Ga₂SbSe₄ in P4/nnc | G0W0 with spin-orbit coupling | calculated bandgap energy: 2.64 eV
CaRh₂O₄ in Pnma | r²SCAN+rVV10 | formation energy from the elements: -1.73 eV/atom
Sc2IrIn in P4/mmm, (110) surface | DFT-r2SCAN | workfunction: 3.93 eV
YCrGeO₅ in Pbam | r²SCAN+U (remark: without LO-TO splitting) | highest-frequency Γ mode without LO–TO splitting: 867 1/cm
SrLaFeRuO₆(0 1 0) slab in Pc | DFT-r2SCAN | surface energy: 1.42 J/m^2
Bi2Sn3Te6 in R-3m | r²SCAN+rVV10 | electron effective mass: 0.26 mₑ
CaHf3O in Cmcm | DFT-r2SCAN | bulk elastic modulus: 88 GPa
zircon-type TmCrO₄ | r²SCAN+U | mean atomic volume: 12.7 Å3/atom; vs experiment: volume 12.74 Å³/atom (diffraction)